DFT results

Al2NP (R3m, no. 160), +2.4% biaxial strain in the (0001) plane | LDA | E_strain 11.03 meV/atom | ⟨σ_∥⟩ (tension positive) 5.154 GPa
GaP | PBEsol | Poisson's ratio (Hill) 0.241 | calculated Vickers hardness (empirical relation) 8.084 GPa | isotropic aggregate V_P 6.136 km s⁻¹ | transverse elastic wave velocity in the polycrystal 3.585 km s⁻¹ | Debye temperature derived from elastic moduli 435.6 K; vs expt.: Poisson's ratio 0.305 (298 K), Knoop hardness 964 kgf/mm², or 9.45 GPa (zincblende), longitudinal speed of sound 6.33 km/s, transverse speed of sound 3.75 km/s, Debye temperature 445 K (cubic, 300 K)
SnPbGe2 (Pmn21, no. 31), -1% biaxial strain in the (001) plane | PET-OMat-S (machine-learned potential) | atomic volume 31.4 Å³/atom
tetragonal BaTiO3 | GW (G0W0 from PBE) | computed bandgap energy 3.32 eV; vs expt.: band gap 3.3 eV (n-type)
Mg2AsTe2 (P63/mmc) | PBE+D3(BJ) (remark: doubtful) | mean density of states in a window of roughly ±0.2 eV centred on E_F 0.684 states/eV per atom
BaPbSn2O6 (Amm2), +1.6% biaxial strain in the (001) plane | HSE06@PBE | computed bandgap energy 1.97 eV
GeSb2S4, 2D slab, -1.2% uniaxial strain in its plane, at right angles to a shortest lattice vector | HSE06 (remark: doubtful: the step to a band edge, which was taken from another method's bands, may not hold here) | IP 5.17 eV
ZrTiH2 (Pm, no. 6) | PBE | a 5.722 Å | lattice constant b 3.124 Å | cell parameter along the c axis 7.819 Å | ρ 5.049 g/cm3 | mean NN distance 1.924 Å | conventional-cell β 95.14 degrees
A-type La2O3 | r²SCAN | ΔH_f -3.76 eV per atom; vs expt.: formation enthalpy -3.717 eV/atom (trigonal)
Hf2TiNb3N6 (P3m1, no. 156) | LDA | mean density of states in a window of roughly ±0.4 eV centred on E_F 0.403 states/eV per atom
Al2PAs (R3m, no. 160) | PBEsol | atomic volume 21.7 Å³/atom
CoCu (Fd-3m, no. 227) | WC (remark: doubtful: it includes the strain energy of another functional's geometry) | total energy with respect to the R-3m-ordered phase -4.773 meV/atom
ZrMoGeSi3 (Amm2, no. 38), -0.75% uniaxial strain along [100] | PBEsol | mean density of states in a window of roughly ±0.2 eV centred on E_F 0.397 states/eV per atom | E_strain 0.827 meV/atom | uniaxial stress σ (positive in tension) -2.339 GPa
WMoO6, 2D slab | PBE (remark: doubtful) | IP 8.01 eV
W10RuNi4 (P42/mnm, no. 136) | PBE | magnetization M 0.00 Bohr magnetons per atom
AgI (F-43m, no. 216) | PBEsol | atomic volume 33.5 Å³/atom; vs expt.: volume 34.31 Å³/atom (diffraction)
GaAlP2 (P3m1), -1.2% biaxial strain in the (11-20) plane | PBEsol (remark: doubtful) | average electron effective mass 0.29 m_e
cubic double perovskite Ba2AgO6I, at 9 GPa | PBEsol | a 8.220 Å | ρ 7.241 g/cm3 | mean NN distance 2.131 Å | d_min(Ba–first shell) 2.910 Å | maximum first-shell Ba–neighbour separation r_max 2.910 Å | volume change -6.899 %
YSc3Al2N6 (Cm, no. 8) | PBE | ΔH_f -1.49 eV per atom
cubic perovskite YAlO3 | optB88-vdW | c44 154.9 GPa
Hf2Zr3S10, 2D slab, -2.4% biaxial strain in its plane | PBE | CBM depth below vacuum 5.35 eV
FeCo2Ni (Cmmm), -1.5% biaxial strain in the (001) plane, other dimensions held | LDA | magnetization M 1.64 Bohr magnetons per atom
MoReS4, 2D slab, +1.6% biaxial strain in its plane | r²SCAN | lowest optical phonon frequency at Γ (imaginary shown as negative) 139.0 cm-1
TaZrV2Si4 (Pmm2) | PET-OMat-S (machine-learned potential) | atomic volume 15.2 Å³/atom
HfZr2TaSi4 (Pmmm, no. 47), at 4.5 GPa | PBE | atomic volume 16.9 Å³/atom
Ba3Ti2SnO9 (Pmm2, no. 25), +3% uniaxial strain along [010] | MACE-MPA-0 (machine-learned potential) | E_strain 7.011 meV/atom | uniaxial stress σ (positive in tension) 5.266 GPa
SrHF (F-43m, no. 216), -0.75% biaxial strain in the (001) plane | PBEsol (remark: without LO-TO splitting) | maximum zone-center phonon frequency (no LO-TO splitting) 844 cm-1
WMoS3Te (P3m1), -3% biaxial strain in the (0001) plane | LDA (VWN) | computed direct gap E_g,dir 0.960 eV
YSc2InN4 (I-4m2, no. 119) | PBEsol | average electron effective mass 0.28 m_e
NbPtSe2Te2 (P2/m) | PBE (remark: doubtful: it includes the strain energy of another functional's geometry) | ΔH_f -0.37 eV per atom
HfPtSi (F-43m, no. 216), +2% uniaxial strain along [001] | PBE | atomic volume 19.1 Å³/atom; vs expt.: unstrained HfPtSi (Pnma): volume 15.91 Å³/atom (diffraction)
tungstenite (WS2) (P63/mmc, no. 194) | rev-vdW-DF2 | c33 52.31 GPa | c44 17.48 GPa | Poisson's ratio (Hill) 0.206